{"formula": "MgAl2Si2", "sg": "P-3m1", "xc": "PBEsol", "a [Å]": 4.062, "cell length c [Å]": 6.589, "mass density [g/cm³]": 2.372, "average nearest-neighbor distance [Å]": 2.555, "shortest interatomic distance d_min [Å]": 2.487, "experimental value": "MgAl2Si2 (P-3m1): a = 4.05, c = 6.74 Å (nanostructure)"}